Computed values

compound, symmetry, method, modulus of rigidity (G) [GPa], Young's modulus [GPa], measured
NaTi3Ru3AlTe, I-4m2, r²SCAN, 53, 133, -
ScZr3O, Pm-3m, r²SCAN, 63, 160, -
Mn8Ge, Cmcm, r²SCAN, 55, 133, -
Sc6Ta3C8Br, P-31m, r²SCAN, 148, 355, -
Hf7Ta2C4N5, Fm-3m, r²SCAN, 188, 461, -
triclinic Fe₁₇V₂O₄₈P₁₁, P1, r2SCAN+U, 42, 110, -
La3MnSi5, P-62m, r²SCAN, 62, 150, -
orthorhombic Be₂Ta₃Si, Fddd, r²SCAN, 145, 354, -
hexagonal Mg₃₂TeSe₂₅S₆, P6̄m2, PBEsol, 36, 91, -
trigonal Be₂SrBO₄F, P31c, r²SCAN, 112, 275, -
trigonal Ga₁₀Ni₁₇Ba₃, P3̄m1, r²SCAN, 38, 101, -
ε-SnAg₃, Pmmn, r2SCAN+rVV10, 29, 80, Young's modulus 78.9 GPa (nanoindentation)
NbPd17Au7Zn11Al12, P3m1, r²SCAN, 37, 102, -
vulcanite copper monotelluride, Pmmn, r2SCAN+rVV10, 16, 41, -
rhombohedral In₃SbTe₄, R3̄m, r2SCAN+rVV10, 15, 41, -
cubic TiCu₃Te₄, P4̄3m, r2SCAN+rVV10, 15, 40, -